Computed values

* TiNiGe half-Heusler, at 12 GPa: r²SCAN V/N 13.9 Å3/atom
* HfTaCN (P4/mmm): SevenNet-0 (machine-learned potential) V/N 11.5 Å3/atom
* ordered Hf0.25Ti0.75N (No. 123): r²SCAN V/N 10.1 Å3/atom
* Ba2N (No. 166), at 1 GPa: PET-OMat-S (machine-learned potential) V/N 32.8 Å3/atom; vs expt.: Ba2N (R-3m) at ambient pressure: volume 35.03 Å³/atom (293 K, diffraction)
* NaNCO (No. 160): LDA V/N 12.9 Å3/atom; vs expt.: volume 13.93 Å³/atom (diffraction)
* InGaAsP3 (No. 156): PET-OMAD-S (machine-learned potential) V/N 22.4 Å3/atom
* WC-type HfS: GGA-PBEsol V/N 16.6 Å3/atom
* AlBNP (P3m1): GGA-PBEsol V/N 11.4 Å3/atom
* TiNbSiGe (Cmm2): r²SCAN V/N 15.8 Å3/atom
* half-Heusler LiZnAs: LDA V/N 16.2 Å3/atom
* ScAlGaN3 (No. 156): GGA-PBEsol V/N 9.7 Å3/atom
* NaInSe2 (No. 166): GGA-PBEsol V/N 23.8 Å3/atom; vs expt.: volume 23.79 Å³/atom (diffraction)